Formula; Space group; Case; Method; Remark; Result; experimental value
tausonite (SrTiO3); -; -; PBE; -; conduction-band effective mass 0.57 m_e; electron mass 1.5 mₑ (a cyclotron mass, at a low temperature, by quantum oscillations, on electron-doped single crystals)
Si2GeO6; C222, orthorhombic; -; PBEsol; -; "unit cell dimension a 5.143 Å; cell parameter along the b axis 9.047 Å; c-axis length 5.670 Å; mass density 2.830 g/cm^3; mean nearest-neighbour (NN) spacing 1.630 Å; distance from germanium to the closest atom in its first coordination shell 1.731 Å"; -
Al2NP; R3m, rhombohedral; -1% uniaxial strain along [1-100]; PBEsol; -; "unit cell dimension a 3.424 Å; c-axis length 17.46 Å; mass density 2.762 g/cm^3; mean nearest-neighbour (NN) spacing 2.022 Å; distance from phosphorus to the closest atom in its first coordination shell 2.249 Å; maximum first-shell bond length around phosphorus 2.343 Å"; -
ordered MgSe0.25Te0.75; P3m1, trigonal; -1% biaxial strain in the (0001) plane; PBE; -; strain along the (0001) plane normal 0.847 %; -
ordered In0.75Ga0.25Se0.625S0.375; P3m1, trigonal; -3% uniaxial strain along [1-100]; HSE06@PBE; -; computed band gap 1.29 eV; -
ordered HgTe0.5S0.5; P-4m2, tetragonal; -; PET-OMat-S (machine-learned potential); without LO-TO splitting; maximum zone-center phonon frequency (no LO-TO splitting) 194 cm-1; -
InAlAsSb; R3m; -; PET-MAD-S 1.6 (machine-learned potential); -; enthalpy of formation -0.30 eV per atom; -
ordered Si0.75Ge0.25O2; P1, triclinic; -; optB86b-vdW; -; computed band gap 4.95 eV; -
SnS; R3m; -; HSEsol; doubtful: the gap is so narrow that the bands may be crossed or inverted; computed lowest direct bandgap 0.094 eV; SnS (alpha-SnS, orthorhombic Pnma): smallest direct gap 1.3 eV (single crystal, 300 K, spectroscopic ellipsometry)
TiBr3; -; nanosheet, +1.5% biaxial strain in its plane; MS2; -; ionization potential (IP) 5.58 eV; -
IrCo3; P-6m2; -; WC; -; "electronic DOS in a window of about ±0.2 eV centered on the Fermi energy 1.209 states/eV per atom; average Fermi velocity 2.788 10⁵ m/s; spin polarisation of the electronic states near the Fermi level -13.09 %; largest local magnetic moment (spin contribution) 1.758 μB"; -
SnSiO4; Pmn21; +0.5% biaxial strain in the (001) plane; rigid-ion Morse (force field); -; "strain energy 0.634 meV per atom; mean biaxial stress (tension positive) 2.000 GPa"; -